Relaxed structures from a DFT study of Pt on Ta's site in SrBi2Ta2O9 (Cmc21)

They can include metastable forms and reference structures, such as a clean host or a free molecule. Learned potentials proposed many of the starting structures, and made any amorphous part.

A periodic cell (Bi16O72PtSr8Ta15, charge +2, atomic moments summing to 0.9 μB), relaxed in r2SCAN with forces of up to 0.21 eV/Å left:
112
Lattice="0 0 -11.1166 0 11.1055 -5.5583 12.5713 -2.7764 0" pbc="T T T"
O 10.506 8.387 -15.487
O 1.724 8.355 -15.409
O 6.281 8.442 -15.105
O 8.63 4.517 -14.119
O 0.032 6.677 -14.067
O 3.965 7.323 -14.112
Ta 10.479 4.168 -14.013
Ta 2.106 6.944 -14.018
Sr 0.006 9.687 -14.011
Bi 5.014 4 -13.547
Bi 7.516 6.776 -13.52
Bi 4.979 9.53 -13.479
O 10.49 2.696 -12.718
O 2.198 5.435 -12.733
O 10.468 8.268 -12.739
O 1.696 2.716 -12.628
O 10.878 5.501 -12.639
O 1.719 8.251 -12.626
O 6.266 2.662 -12.312
O 6.265 5.444 -12.32
O 6.292 8.233 -12.322
O 0.028 9.973 -11.353
O 8.613 1.013 -11.32
O 3.935 3.617 -11.274
O 0.044 4.385 -11.274
O 8.628 6.54 -11.315
O 3.96 9.302 -11.333
Ta 2.098 9.721 -11.26
Sr 12.567 -1.404 -11.242
Ta 10.445 1.366 -11.237
Ta 2.066 4.144 -11.24
Sr 0.004 6.931 -11.223
Ta 10.476 6.932 -11.245
Bi 7.461 -1.221 -10.782
Bi 5.078 1.638 -10.76
Bi 7.574 4.399 -10.716
Bi 5.008 7.138 -10.739
O 2.193 0.09 -9.983
O 2.167 5.63 -9.968
O 10.485 2.824 -9.939
O 10.907 5.596 -9.871
O 1.717 8.399 -9.859
O 10.466 8.382 -9.943
O 10.884 0.009 -9.849
O 1.657 2.819 -9.821
O 6.222 0.139 -9.561
O 6.285 2.885 -9.514
O 6.27 5.66 -9.522
O 6.294 8.424 -9.546
O 3.857 1.752 -8.64
O 8.645 4.573 -8.577
Ta 10.373 -1.366 -8.468
O 8.564 -1.042 -8.539
O 0.094 1.092 -8.486
Pt 2.025 1.386 -8.51
Ta 10.491 4.187 -8.463
O 0.026 6.707 -8.535
Ta 2.099 6.956 -8.469
O 3.96 7.352 -8.539
Sr 12.563 1.402 -8.439
Sr 0.014 9.736 -8.448
Bi 7.545 6.815 -7.97
Bi 4.969 9.513 -7.982
Bi 7.511 1.26 -7.919
Bi 5.047 4.097 -7.921
O 2.227 -0.087 -7.213
O 10.477 2.719 -7.173
O 2.131 5.492 -7.183
O 10.473 8.262 -7.16
O 10.869 -0.059 -7.098
O 1.704 2.707 -7.088
O 10.894 5.517 -7.073
O 1.705 8.289 -7.067
O 6.245 -0.084 -6.769
O 6.273 2.697 -6.769
O 6.281 5.494 -6.768
O 6.305 8.281 -6.771
O 8.616 1.028 -5.794
O 3.958 3.768 -5.8
O 0.02 4.371 -5.773
O 3.955 9.298 -5.786
Sr 0.008 1.387 -5.67
Ta 10.47 1.372 -5.688
Ta 2.097 4.14 -5.693
O 8.627 6.565 -5.745
Sr 0.016 6.917 -5.665
Ta 10.476 6.921 -5.673
Ta 2.103 9.696 -5.691
O 0.027 9.96 -5.704
Bi 7.513 -1.217 -5.189
Bi 4.994 1.583 -5.158
Bi 4.993 7.14 -5.17
Bi 7.555 4.366 -5.146
O 2.122 0.073 -4.404
O 10.493 2.815 -4.386
O 2.138 5.597 -4.403
O 10.858 0.029 -4.31
O 1.712 2.82 -4.298
O 10.886 5.569 -4.3
O 6.257 0.093 -3.977
O 6.298 2.876 -3.961
O 6.252 5.647 -3.974
O 8.612 -0.994 -2.962
O 0.001 1.157 -2.965
O 3.952 1.787 -2.992
Ta 10.465 -1.375 -2.898
Ta 2.098 1.399 -2.906
Sr -0.001 4.154 -2.895
Bi 7.507 1.203 -2.427
O 2.125 -0.088 -1.633
O 10.878 -0.042 -1.511
O 6.171 -0.028 -1.167

A periodic cell (Bi16O72PtSr8Ta15, charge +5), relaxed in r2SCAN with forces of up to 0.27 eV/Å left:
112
Lattice="0 0 -11.1166 0 11.1055 -5.5583 12.5713 -2.7764 0" pbc="T T T"
O 10.471 8.389 -15.482
O 1.698 8.388 -15.427
O 6.335 8.338 -15.051
O 8.62 4.484 -14.075
O 0.085 6.679 -14.089
O 3.969 7.654 -14.103
Ta 10.478 4.173 -14.02
Ta 2.065 7.008 -14.027
Sr 12.541 6.957 -14.043
Bi 4.992 3.956 -13.516
Bi 7.598 6.616 -13.504
Bi 5.242 9.393 -13.477
O 2.273 5.498 -12.755
O 1.712 2.75 -12.654
O 10.523 2.725 -12.705
O 10.902 5.529 -12.662
O 10.502 8.296 -12.726
O 1.686 8.296 -12.643
O 6.229 2.624 -12.286
O 6.271 5.383 -12.281
O 6.386 8.131 -12.271
O 3.982 9.498 -11.731
Sr 12.564 -1.376 -11.263
O 8.598 1.024 -11.298
O 3.928 3.621 -11.274
Ta 2.07 4.201 -11.277
O 0.066 4.407 -11.291
O 8.627 6.5 -11.331
Ta 10.447 6.935 -11.256
Ta 2.073 9.765 -11.298
O 0.078 9.995 -11.327
Ta 10.437 1.374 -11.242
Sr 0.005 6.951 -11.224
Bi 7.43 -1.256 -10.771
Bi 4.927 1.6 -10.762
Bi 7.539 4.245 -10.702
Bi 5.066 6.979 -10.669
O 2.223 0.154 -10.005
O 2.198 5.669 -9.986
O 10.874 0.024 -9.861
O 10.499 2.831 -9.932
O 10.91 5.613 -9.887
O 10.442 8.382 -9.945
O 1.893 8.45 -9.898
O 1.686 2.868 -9.837
O 6.248 2.755 -9.517
O 6.243 5.546 -9.505
O 6.3 8.364 -9.521
O 5.957 -0.143 -9.422
O 0.068 1.139 -8.571
O 3.818 1.845 -8.595
O 8.641 4.55 -8.56
O 0.065 6.785 -8.587
Ta 10.37 -1.351 -8.476
O 8.554 -1.034 -8.53
Pt 1.986 1.457 -8.532
Sr 12.549 1.452 -8.464
Ta 10.501 4.209 -8.475
Ta 2.124 6.966 -8.471
O 4.011 7.301 -8.478
Sr 0.03 9.738 -8.463
Bi 7.525 1.185 -7.89
Bi 5.05 3.953 -7.887
Bi 7.573 6.725 -7.908
Bi 4.964 9.447 -7.92
O 2.101 0.022 -7.239
O 10.566 2.763 -7.161
O 2.112 5.52 -7.184
O 10.501 8.287 -7.153
O 10.882 -0.022 -7.114
O 1.643 2.756 -7.116
O 10.903 5.552 -7.096
O 1.724 8.326 -7.092
O 6.263 -0.194 -6.757
O 6.299 2.63 -6.726
O 6.249 5.423 -6.744
O 6.322 8.237 -6.695
O 8.613 1.072 -5.856
O 3.942 3.713 -5.894
O 8.623 6.544 -5.777
O 3.955 9.266 -5.777
Sr 12.567 -1.355 -5.68
Ta 10.468 1.387 -5.7
Ta 2.086 4.186 -5.682
O 0.048 4.394 -5.717
Sr 0.007 6.949 -5.699
Ta 10.472 6.931 -5.68
Ta 2.104 9.715 -5.699
O 0.032 9.981 -5.689
Bi 4.985 7.082 -5.182
Bi 7.565 -1.294 -5.054
Bi 4.97 1.506 -5.095
Bi 7.514 4.278 -5.136
O 2.209 0.103 -4.434
O 10.497 2.821 -4.375
O 2.285 5.656 -4.412
O 10.822 0.036 -4.326
O 1.76 2.852 -4.304
O 10.874 5.569 -4.307
O 6.258 0.055 -3.951
O 6.224 5.588 -3.952
O 6.277 2.842 -3.932
O 0.016 1.176 -3.012
O 3.971 1.791 -2.981
Ta 10.474 -1.371 -2.901
O 8.599 -1.028 -2.942
Ta 2.096 1.414 -2.91
Sr 12.553 1.377 -2.909
Bi 7.483 1.187 -2.368
O 2.124 -0.064 -1.639
O 10.87 -0.019 -1.529
O 6.16 -0.05 -1.111

A periodic cell (Bi16O72PtSr8Ta15, charge +4, atomic moments summing to 2.6 μB), relaxed in r2SCAN with forces of up to 0.21 eV/Å left:
112
Lattice="0 0 -11.1166 0 11.1055 -5.5583 12.5713 -2.7764 0" pbc="T T T"
O 10.471 8.386 -15.476
O 1.679 8.389 -15.43
O 6.332 8.344 -15.06
O 8.622 4.49 -14.062
O 0.089 6.681 -14.096
O 3.959 7.678 -14.092
Ta 10.475 4.174 -14.017
Ta 2.062 7.019 -14.027
Sr 12.537 6.969 -14.044
Bi 4.998 3.983 -13.547
Bi 7.611 6.628 -13.503
Bi 5.249 9.394 -13.487
O 10.534 2.723 -12.704
O 2.244 5.523 -12.74
O 10.916 5.526 -12.658
O 10.52 8.29 -12.719
O 1.711 2.748 -12.647
O 1.656 8.313 -12.647
O 6.246 2.655 -12.323
O 6.278 5.404 -12.287
O 6.393 8.139 -12.276
O 3.968 9.478 -11.75
Sr 12.558 -1.382 -11.251
O 8.603 1.035 -11.292
O 3.941 3.67 -11.297
Ta 2.099 4.205 -11.279
O 0.07 4.396 -11.278
O 8.641 6.507 -11.334
Ta 2.069 9.734 -11.275
O 0.083 9.984 -11.29
Ta 10.441 1.371 -11.234
Sr 0.002 6.935 -11.21
Ta 10.456 6.927 -11.249
Bi 7.434 -1.243 -10.774
Bi 4.93 1.603 -10.826
Bi 7.519 4.229 -10.719
Bi 5.08 6.989 -10.686
O 2.184 0.121 -9.964
O 2.19 5.636 -9.961
O 10.866 0.021 -9.857
O 10.504 2.827 -9.928
O 10.907 5.601 -9.879
O 1.898 8.42 -9.894
O 10.451 8.377 -9.943
O 1.688 2.814 -9.849
O 6.248 2.753 -9.54
O 6.26 5.559 -9.521
O 6.303 8.374 -9.522
O 5.979 -0.146 -9.412
O 0.055 1.146 -8.562
O 0.072 6.769 -8.571
Ta 10.372 -1.35 -8.466
O 8.561 -1.037 -8.508
Pt 1.983 1.442 -8.506
Sr 12.553 1.44 -8.46
O 3.824 1.809 -8.528
Ta 10.486 4.203 -8.471
O 8.633 4.534 -8.54
O 4.01 7.298 -8.475
Sr 0.018 9.728 -8.45
Ta 2.134 6.954 -8.449
Bi 7.487 1.193 -7.912
Bi 5.024 3.99 -7.907
Bi 7.583 6.725 -7.916
Bi 4.978 9.478 -7.922
O 2.074 0.012 -7.242
O 10.56 2.752 -7.162
O 2.13 5.488 -7.184
O 10.486 8.283 -7.154
O 10.884 -0.023 -7.105
O 1.647 2.734 -7.105
O 10.891 5.542 -7.093
O 1.727 8.315 -7.084
O 6.243 -0.182 -6.76
O 6.288 2.651 -6.75
O 6.246 5.445 -6.748
O 6.325 8.242 -6.697
O 8.613 1.079 -5.859
O 3.949 3.735 -5.832
O 8.624 6.559 -5.788
O 3.947 9.289 -5.782
Sr 12.548 -1.362 -5.67
Ta 10.464 1.387 -5.697
Ta 2.107 4.195 -5.655
Sr 12.563 4.171 -5.701
O 0.056 4.404 -5.718
Ta 10.473 6.933 -5.679
Ta 2.098 9.717 -5.695
O 0.021 9.975 -5.719
Bi 7.514 4.276 -5.169
Bi 5.008 7.077 -5.195
Bi 7.562 -1.28 -5.063
Bi 4.97 1.516 -5.119
O 2.208 0.101 -4.449
O 10.495 2.823 -4.37
O 2.282 5.659 -4.394
O 10.831 0.037 -4.323
O 1.732 2.837 -4.306
O 10.871 5.57 -4.303
O 6.261 0.065 -3.96
O 6.28 2.845 -3.964
O 6.253 5.601 -3.971
O 8.607 -1.04 -2.967
O 0.015 1.162 -3.001
O 3.963 1.789 -2.99
Ta 10.476 -1.377 -2.9
Ta 2.095 1.418 -2.907
Sr 12.547 1.38 -2.901
Bi 7.507 1.201 -2.391
O 2.119 -0.06 -1.635
O 10.868 -0.024 -1.525
O 6.214 -0.068 -1.145

A periodic cell (Bi16O72PtSr8Ta15, charge -3), relaxed in r2SCAN with forces of up to 0.18 eV/Å left:
112
Lattice="0 0 -11.1166 0 11.1055 -5.5583 12.5713 -2.7764 0" pbc="T T T"
O 10.291 8.454 -15.593
O 1.668 8.349 -15.429
O 6.297 8.446 -15.138
O 12.539 3.92 -14.115
O 3.934 7.331 -14.081
Ta 10.497 4.191 -14.004
O 8.647 4.588 -13.986
Ta 2.085 6.927 -14.021
Sr 0.081 9.812 -14.022
Bi 5.033 3.99 -13.617
Bi 7.599 6.725 -13.509
Bi 5.003 9.499 -13.516
O 10.559 2.658 -12.774
O 10.253 8.169 -12.799
O 2.033 5.482 -12.707
O 1.668 2.696 -12.597
O 10.947 5.486 -12.598
O 1.646 8.249 -12.613
O 6.294 2.682 -12.392
O 6.297 5.446 -12.359
O 6.32 8.217 -12.32
O 4.02 3.881 -11.522
O 0.037 10.081 -11.423
O 8.595 1.055 -11.33
O 8.668 6.466 -11.307
Ta 2.16 9.722 -11.326
Ta 10.434 1.36 -11.223
Ta 2.172 4.081 -11.207
Sr 0.041 6.849 -11.214
Ta 10.51 6.917 -11.249
O 3.99 9.202 -11.232
Sr 0.022 1.411 -11.083
O 0.059 4.269 -11.131
Bi 5.025 1.526 -10.867
Bi 7.525 4.328 -10.751
Bi 5.034 7.1 -10.772
Bi 7.542 -1.177 -10.729
O 10.436 2.91 -10.051
O 1.74 -0.024 -10.014
O 10.48 8.431 -10.022
O 2.219 2.727 -9.869
O 2.163 5.587 -9.927
O 1.663 8.383 -9.869
O 10.747 0.094 -9.805
O 10.958 5.628 -9.847
O 6.218 0.127 -9.589
O 6.173 2.873 -9.576
O 6.314 5.666 -9.575
O 6.307 8.408 -9.559
Pt 2.772 1.114 -8.73
O 8.492 -0.908 -8.576
O 8.647 4.562 -8.601
O 3.938 7.345 -8.565
O 12.297 -1.601 -8.509
O 12.564 3.834 -8.55
Ta 10.499 4.155 -8.472
Ta 2.096 6.962 -8.491
Ta 10.41 -1.402 -8.415
Sr 0.084 4.015 -8.432
Sr 0.011 9.753 -8.449
Bi 5.055 9.574 -8.05
Bi 7.543 1.183 -7.995
Bi 4.949 3.983 -7.974
Bi 7.561 6.769 -7.983
O 4.18 1.974 -7.619
O 2.56 -0.311 -7.309
O 10.397 2.644 -7.252
O 10.399 8.2 -7.269
O 10.857 5.442 -7.068
O 2.128 5.562 -7.114
O 1.638 8.286 -7.099
O 10.748 -0.084 -7
O 1.595 2.87 -6.931
O 6.229 -0.036 -6.762
O 6.28 5.51 -6.75
O 6.293 8.264 -6.804
O 6.398 2.83 -6.722
O 8.617 6.539 -5.843
O 12.472 7.181 -5.836
O 8.57 1.021 -5.745
Ta 10.449 1.407 -5.663
Sr 0.049 1.454 -5.703
O 12.471 1.693 -5.681
Ta 2.124 4.134 -5.703
Sr 0.005 6.934 -5.654
Ta 10.463 6.952 -5.687
O 3.921 9.412 -5.727
Ta 2.077 9.686 -5.704
O 4.008 3.879 -5.63
Bi 4.961 1.653 -5.461
Bi 7.551 -1.187 -5.176
Bi 7.555 4.33 -5.234
Bi 5.083 7.111 -5.234
O 2.147 0.108 -4.466
O 10.335 2.932 -4.439
O 10.843 0.101 -4.253
O 2.029 5.634 -4.346
O 10.855 5.655 -4.262
O 1.704 2.86 -4.23
O 6.239 0.029 -3.973
O 6.363 2.857 -4.005
O 6.317 5.682 -4.021
O 12.553 -1.625 -2.995
O 8.63 -1.028 -3.041
Ta 10.489 -1.377 -2.907
Ta 2.12 1.406 -2.911
O 3.937 1.808 -2.868
Sr 0.03 4.166 -2.859
Bi 7.471 1.26 -2.535
O 2.092 -0.103 -1.671
O 10.864 -0.09 -1.474
O 6.235 -0.043 -1.234

A periodic cell (Bi16O72PtSr8Ta15, charge -3), relaxed in r2SCAN with forces of up to 0.37 eV/Å left:
112
Lattice="0 0 -11.1166 0 11.1055 -5.5583 12.5713 -2.7764 0" pbc="T T T"
O 10.212 8.438 -15.585
O 1.658 8.334 -15.385
O 6.302 8.42 -15.135
O 8.623 4.575 -14.16
O 3.942 7.311 -14.068
O 12.516 3.929 -14.049
Ta 10.477 4.172 -13.987
Ta 2.106 6.935 -13.999
Sr 0.007 9.736 -13.947
Bi 5.045 4.009 -13.585
Bi 5.011 9.577 -13.561
Bi 7.548 6.804 -13.528
O 10.332 2.644 -12.814
O 2.044 5.47 -12.765
O 10.31 8.158 -12.766
O 1.648 2.747 -12.625
O 10.82 5.453 -12.563
O 1.671 8.231 -12.564
O 6.369 2.77 -12.381
O 6.271 5.494 -12.339
O 6.299 8.259 -12.339
O 12.476 1.716 -11.364
O 3.97 3.809 -11.427
O 3.914 9.39 -11.363
O 8.59 1.013 -11.348
O 8.574 6.544 -11.287
Ta 10.469 1.401 -11.197
Ta 2.106 4.155 -11.201
Sr 12.559 4.175 -11.151
Ta 10.441 6.934 -11.172
Ta 2.068 9.682 -11.196
Sr 0.037 1.436 -11.09
O 12.452 7.101 -11.133
Bi 4.949 1.678 -10.783
Bi 7.57 4.368 -10.823
Bi 5.061 7.124 -10.767
Bi 7.558 -1.151 -10.713
O 10.376 2.93 -10.006
O 2.141 5.672 -9.973
O 10.372 8.457 -9.993
O 1.554 2.939 -9.949
O 10.78 0.131 -9.787
O 10.787 5.609 -9.753
O 1.649 8.358 -9.787
O 2.61 -0.19 -9.698
O 6.205 0.137 -9.555
O 6.351 2.942 -9.619
O 6.302 5.663 -9.574
O 6.306 8.444 -9.578
O 3.994 2.286 -8.954
O 12.287 -1.695 -8.633
O 8.523 -0.93 -8.578
O 12.566 3.831 -8.506
O 3.948 7.31 -8.545
Ta 10.431 -1.423 -8.416
Sr 0.104 4.013 -8.364
Ta 10.471 4.156 -8.402
O 8.619 4.529 -8.411
Ta 2.098 6.95 -8.407
Sr 0.025 9.722 -8.371
Pt 2.68 1.09 -8.101
Bi 5.044 4.022 -8.087
Bi 7.528 1.207 -8.018
Bi 7.614 6.745 -7.955
Bi 5.05 9.546 -7.975
O 10.456 2.605 -7.216
O 2.15 5.436 -7.16
O 10.484 8.174 -7.238
O 1.62 -0.167 -6.991
O 10.812 -0.145 -6.989
O 10.956 5.45 -7.008
O 1.682 8.268 -7.027
O 2.091 2.597 -6.884
O 6.256 -0.069 -6.785
O 6.242 2.68 -6.827
O 6.328 8.218 -6.809
O 6.322 5.517 -6.734
O 3.976 9.228 -5.873
O 0.03 4.293 -5.799
O 8.666 6.492 -5.826
O 8.621 1.016 -5.744
Sr 0.091 1.363 -5.678
Ta 10.48 1.351 -5.662
Ta 2.203 4.082 -5.659
Sr 0.044 6.872 -5.62
Ta 10.502 6.942 -5.642
Ta 2.182 9.737 -5.55
O 0.027 10.046 -5.591
O 4.064 3.925 -5.533
Bi 5.091 7.081 -5.262
Bi 7.548 -1.179 -5.196
Bi 5.038 1.599 -5.233
Bi 7.576 4.35 -5.203
O 10.503 2.871 -4.447
O 2.048 5.612 -4.374
O 2.114 0 -4.264
O 10.87 5.631 -4.256
O 10.882 0.07 -4.233
O 1.709 2.815 -4.218
O 6.27 0.115 -4.031
O 6.328 2.865 -4.02
O 6.322 5.664 -3.993
O 12.559 -1.657 -2.978
O 8.634 -0.997 -2.991
Ta 10.491 -1.373 -2.868
O 3.95 1.782 -2.931
Sr 0.017 4.187 -2.851
Ta 2.104 1.409 -2.84
Bi 7.564 1.22 -2.411
O 10.86 -0.104 -1.444
O 2.097 -0.001 -1.447
O 6.298 -0.111 -1.272

A periodic cell (Bi36O162PtSr18Ta35, charge -1), relaxed in r2SCAN:
252
Lattice="12.5713 8.3291 0 12.5713 -8.3291 0 0 0 -16.6749" pbc="T T T"
Bi 7.519 -1.204 -16.3
Bi 17.592 -1.217 -16.298
Bi 20.099 1.564 -16.302
Bi 7.495 4.315 -16.295
Bi 17.587 4.35 -16.296
Bi 4.904 1.555 -16.179
O 10.449 -2.696 -15.518
O 14.685 -2.685 -15.513
O 2.186 0.053 -15.497
O 23.01 0.085 -15.522
O 14.683 2.849 -15.513
O 10.454 2.856 -15.518
O 10.873 -5.5 -15.393
O 14.292 -5.482 -15.392
O 10.875 0.054 -15.397
O 14.253 0.058 -15.399
O 10.874 5.609 -15.394
O 14.262 5.59 -15.403
O 6.284 -2.677 -15.1
O 18.822 -2.685 -15.112
O 6.247 0.09 -15.088
O 18.862 0.096 -15.107
O 6.255 2.857 -15.074
O 18.839 2.875 -15.105
O 12.541 -7.225 -14.054
O 12.567 -1.639 -14.077
O 8.621 -0.993 -14.1
O 16.512 -0.985 -14.111
O 3.987 1.778 -14.079
O 21.188 1.779 -14.102
O 12.566 3.919 -14.077
O 8.614 4.539 -14.102
O 16.515 4.551 -14.106
Ta 10.455 -6.927 -14.007
Pt 14.581 -6.915 -14.04
Sr 12.579 -4.164 -13.982
Ta 10.467 -1.373 -14.006
Ta 14.667 -1.369 -14.005
Sr 12.566 1.404 -13.985
Ta 10.465 4.181 -14.008
Ta 14.667 4.182 -14.009
Sr 12.588 6.951 -13.988
Bi 17.506 -4.405 -13.503
Bi 7.524 -4.325 -13.519
Bi 20.088 -1.594 -13.516
Bi 5.004 -1.541 -13.508
Bi 7.525 1.217 -13.518
Bi 17.596 1.214 -13.522
O 10.447 -2.855 -12.738
O 14.697 -2.824 -12.715
O 2.168 -0.057 -12.696
O 22.995 -0.083 -12.741
O 10.449 2.694 -12.741
O 14.683 2.7 -12.737
O 10.86 -5.605 -12.617
O 14.25 -5.566 -12.615
O 10.876 -0.054 -12.616
O 14.252 -0.04 -12.624
O 10.87 5.498 -12.62
O 14.268 5.501 -12.622
O 6.292 -2.859 -12.324
O 18.818 -2.874 -12.308
O 6.265 -0.092 -12.315
O 18.863 -0.093 -12.328
O 6.275 2.675 -12.316
O 18.836 2.689 -12.327
O 16.518 -4.56 -11.299
O 8.614 -4.544 -11.322
Ta 14.659 -4.205 -11.25
O 12.562 -3.919 -11.299
O 3.957 -1.791 -11.317
O 21.19 -1.789 -11.322
Ta 2.108 -1.355 -11.277
O 8.62 1.003 -11.327
O 16.513 1.001 -11.333
O 12.566 1.643 -11.297
O 12.562 7.183 -11.306
Sr 12.594 -6.95 -11.242
Ta 10.464 -4.177 -11.229
Sr 12.575 -1.402 -11.209
Ta 10.469 1.38 -11.229
Ta 14.667 1.379 -11.231
Sr 12.577 4.171 -11.206
Ta 10.465 6.931 -11.234
Bi 17.597 -1.222 -10.751
Bi 7.519 4.337 -10.758
Bi 7.539 -1.212 -10.741
Bi 5.01 1.553 -10.745
Bi 20.103 1.568 -10.742
Bi 17.586 4.356 -10.744
O 10.447 -2.697 -9.958
O 14.676 -2.712 -9.953
O 23.021 0.077 -9.961
O 10.45 2.856 -9.958
O 14.687 2.854 -9.957
O 2.104 0.059 -9.918
O 14.276 5.613 -9.854
O 10.875 -5.501 -9.843
O 14.257 -5.504 -9.829
O 10.875 0.054 -9.84
O 14.261 0.05 -9.845
O 10.869 5.607 -9.839
O 18.868 0.087 -9.551
O 6.299 -2.684 -9.544
O 18.833 -2.69 -9.541
O 6.267 0.089 -9.544
O 6.287 2.861 -9.547
O 18.835 2.869 -9.543
O 21.194 1.778 -8.554
O 12.563 -7.185 -8.515
Ta 10.474 -6.927 -8.456
Ta 14.664 -6.926 -8.451
O 12.565 -1.634 -8.522
Ta 10.47 -1.372 -8.451
Ta 14.669 -1.383 -8.462
O 8.622 -0.997 -8.55
O 16.516 -1.005 -8.549
O 3.94 1.777 -8.538
O 12.568 3.928 -8.528
Ta 10.466 4.184 -8.453
Ta 14.667 4.203 -8.469
O 8.618 4.552 -8.543
O 16.522 4.554 -8.545
Sr 12.571 -4.153 -8.433
Sr 12.574 1.406 -8.43
Sr 12.582 6.955 -8.448
Bi 7.535 -4.343 -7.965
Bi 17.594 -4.344 -7.969
Bi 5.026 -1.564 -7.963
Bi 20.107 -1.571 -7.965
Bi 7.532 1.216 -7.967
Bi 17.597 1.208 -7.967
O 10.45 -2.854 -7.18
O 14.68 -2.851 -7.172
O 2.108 -0.063 -7.154
O 23.022 -0.077 -7.18
O 10.457 2.7 -7.181
O 14.678 2.711 -7.183
O 10.87 -5.605 -7.061
O 14.255 -5.601 -7.055
O 10.874 -0.052 -7.06
O 14.265 -0.051 -7.067
O 10.876 5.501 -7.061
O 14.265 5.509 -7.063
O 6.298 -2.867 -6.767
O 18.836 -2.87 -6.766
O 6.268 -0.089 -6.768
O 18.869 -0.094 -6.768
O 6.296 2.686 -6.769
O 18.839 2.682 -6.767
O 8.621 -4.553 -5.768
O 16.514 -4.552 -5.771
O 3.945 -1.775 -5.768
O 21.195 -1.776 -5.773
O 8.622 1.007 -5.774
O 16.517 1.007 -5.775
Sr 12.568 -6.951 -5.65
Ta 10.469 -4.176 -5.671
Ta 14.667 -4.178 -5.671
O 12.565 -3.917 -5.741
Sr 12.574 -1.394 -5.652
Ta 10.469 1.38 -5.673
Ta 14.668 1.385 -5.681
O 12.568 1.634 -5.745
Sr 12.574 4.157 -5.652
Ta 10.471 6.931 -5.673
Ta 14.668 6.933 -5.669
O 12.568 7.185 -5.742
Bi 7.537 -1.203 -5.175
Bi 17.598 -1.213 -5.183
Bi 5.025 1.565 -5.183
Bi 20.109 1.566 -5.183
Bi 7.532 4.34 -5.182
Bi 17.597 4.345 -5.181
O 10.453 -2.698 -4.4
O 14.682 -2.702 -4.394
O 2.11 0.071 -4.386
O 23.025 0.08 -4.4
O 10.456 2.857 -4.4
O 14.68 2.855 -4.398
O 10.874 -5.499 -4.278
O 14.26 -5.501 -4.28
O 10.874 0.054 -4.281
O 14.267 0.055 -4.285
O 10.875 5.607 -4.28
O 14.262 5.604 -4.28
O 6.299 -2.683 -3.985
O 18.841 -2.679 -3.99
O 6.264 0.098 -3.986
O 18.866 0.097 -3.989
O 6.293 2.869 -3.988
O 18.841 2.871 -3.987
O 12.569 -7.186 -2.962
O 12.571 -1.634 -2.965
O 8.623 -1.011 -2.995
O 16.516 -0.999 -2.991
O 3.944 1.772 -2.998
O 21.196 1.775 -2.989
O 12.568 3.923 -2.958
O 16.519 4.542 -2.994
O 8.621 4.555 -2.99
Ta 10.473 -6.928 -2.888
Ta 14.667 -6.925 -2.887
Sr 12.572 -4.152 -2.869
Ta 10.468 -1.373 -2.892
Ta 14.668 -1.373 -2.892
Sr 12.571 1.402 -2.873
Ta 10.47 4.181 -2.891
Ta 14.668 4.188 -2.884
Sr 12.575 6.952 -2.862
Bi 17.588 -4.358 -2.384
Bi 7.535 -4.338 -2.404
Bi 5.022 -1.562 -2.394
Bi 20.107 -1.569 -2.4
Bi 7.51 1.228 -2.369
Bi 17.595 1.211 -2.403
O 10.462 -2.859 -1.621
O 14.687 -2.849 -1.611
O 2.111 -0.068 -1.61
O 23.027 -0.084 -1.623
O 10.447 2.697 -1.623
O 14.679 2.701 -1.62
O 10.882 -5.611 -1.494
O 14.267 -5.598 -1.503
O 10.872 -0.055 -1.5
O 14.259 -0.052 -1.503
O 10.878 5.5 -1.5
O 14.275 5.509 -1.496
O 6.295 -2.879 -1.206
O 18.832 -2.867 -1.208
O 6.269 -0.12 -1.211
O 18.867 -0.093 -1.207
O 6.282 2.689 -1.189
O 18.84 2.679 -1.211
O 8.623 -4.552 -0.213
O 16.522 -4.537 -0.206
O 12.574 -3.926 -0.171
O 3.953 -1.784 -0.221
O 21.196 -1.786 -0.219
O 8.617 1.005 -0.199
O 16.513 1.007 -0.217
O 12.565 1.638 -0.188
O 12.574 7.194 -0.17
Sr 12.588 -6.946 -0.067
Ta 10.468 -4.177 -0.11
Ta 14.669 -4.176 -0.101
Ta 2.107 -1.375 -0.086
Sr 12.569 -1.398 -0.088
Ta 10.467 1.378 -0.112
Ta 14.665 1.378 -0.112
Sr 12.574 4.161 -0.09
Ta 10.466 6.929 -0.109
